Calculated properties

## orthorhombic B1 Fe4 P1 (Pmc21)
DFT (r2SCAN) results
volume: 10.2 Å³ per atom

## orthorhombic La2 Ni2 O5 (Cmmm)
r2SCAN+U results
volume: 12.5 Å³ per atom

## MnCl3 (R3)
r2SCAN+rVV10 results
volume: 22.8 Å³ per atom

## trigonal Hf2 Lu2 S3 (P-3m1), spin-restricted
DFT (PBE) results
volume: 19.6 Å³ per atom

## rhombohedral Ga6 Zn7 (R-3)
DFT-LDA results
volume: 15.2 Å³ per atom

## monoclinic Cl4 Cr1 Li2 (C2/m)
DFT (PBE) results
volume: 20.5 Å³ per atom
measured: Cl4 Cr1 Li2 (C2/c): volume 20.39 Å³/atom (diffraction)

## monoclinic Co2 Mg1 Mn4 Ni3 (Pm)
DFT (r2SCAN) results
volume: 12.2 Å³ per atom

## orthorhombic PBr3 (phosphorus(III) bromide) (Pnma)
r2SCAN+rVV10 results
volume: 31.6 Å³ per atom

## triclinic C4 Cl6 N2 (P-1)
r2SCAN+rVV10 results
volume: 22.3 Å³ per atom

## cubic In4 Ni9 Sc3 (Pm-3m)
DFT (r2SCAN) results
volume: 14.5 Å³ per atom

## rhombohedral I2 La3 Te2 (R-3m)
r2SCAN+rVV10 results
volume: 37.2 Å³ per atom

## tetragonal MnTe2 (manganese ditelluride) (I41/amd)
DFT (r2SCAN) results
volume: 28.2 Å³ per atom
measured: MnTe2 (Pa-3): volume 27.89 Å³/atom (diffraction)

## CsInBiSb (Cmme)
r2SCAN+rVV10 results
volume: 42.4 Å³ per atom

## trigonal Be2 C2 Ta1 (P-3m1), spin-restricted
DFT (PBE) results
volume: 8.6 Å³ per atom

## rhombohedral Hf2 Si1 Te2 (R3m)
r2SCAN+rVV10 results
volume: 26.0 Å³ per atom

## tetragonal As2 Cr1 O2 Sr2 Zn2 (I4/mmm)
DFT (r2SCAN) results
volume: 17.6 Å³ per atom